DFT results

| Compound | Space group | Case | Theory | Remark | top zone-centre optical mode [cm⁻¹] | experiment |
|---|---|---|---|---|---|---|
| ScIn₂GaO₆ | R3 | - | LDA | without LO-TO splitting | 636 | - |
| CdZn₂O₃ | P6₃mc | +1.6% uniaxial strain along [0001] | r2SCAN | without LO-TO splitting | 581 | - |
| Ba₂HfO₄ | I4/mmm | - | PBEsol | without LO-TO splitting | 544 | - |
| L10 NiFe | - | - | SevenNet-l3i5 (machine-learned potential) | without LO-TO splitting | 236 | - |
| P | - | 2D slab, -1.6% biaxial strain in its plane | revPBE | without LO-TO splitting | 468 | - |
| Cs2CdS2O6 | R-3m | - | MACE-MPA-0+D3(BJ) (machine-learned potential) | without LO-TO splitting | 847 | - |
| Ba₂SnPbO₆ | P4/mmm | - | SevenNet-l3i5 (machine-learned potential) | without LO-TO splitting | 593 | - |
| wurtzite GaAs | P6₃mc | - | GFN1-xTB (tight binding) | without LO-TO splitting | 216 | GaAs (P63mc): highest zone-centre phonon = 267 cm⁻¹ (nanostructure, Raman scattering at room temperature) |